Computed values

Compound; Symmetry; System; Theory; Remark; Electron affinity (EA) [eV]; experiment
GeSiCSn; R3m; (11-20) surface, 7.5 Å film; DFT-PBE; -; 4.34; -
vacancy-ordered double perovskite SnCs₂Cl₆(111) surface; Fm-3m; 18.6 Å film; DFT (LDA); -; 4.71; -
Janus SnSSe; P3m1; sheet, 4 layers; PBE+D3(BJ); doubtful; 5.04; -
AgO; I41/a; (001) surface, 11.5 Å film; LAK; -; 5.64; -
alpha-SnO; -; sheet, 1 layer; PBE+D3; -; 2.27; SnO (P4/nmm): electron affinity = 3.8 eV (printed film about 4 nm thick, UPS)
R8 Si; R-3; (10-11) surface, 15.0 Å film, hydrogen-capped; DFT-PBEsol; -; 4.03; -
wurtzite ZnO(10-10) surface; -; 11.2 Å film; HSE06@PBE; -; 4.78; electron affinity = 4.6 eV ((10-10) face)
BP; P63/mmc; sheet, 4 layers; DFT (LDA); -; 5.21; -
ZrHfO₄(001) surface; P2₁; 15.6 Å film; DFT-PBEsol; -; 1.50; -
ScVAs2Br2; Pm; sheet, 2 layers; PBE+D3(BJ); doubtful; 4.42; -
orthorhombic GeSe; -; sheet, 2 layers; DFT (LDA); -; 3.80; GeSe (Pnma): electron affinity = 4.27 eV (ionisation energy less the band gap)
KC(100) surface; Immm; 9.3 Å film; HSE03; -; 0.92; -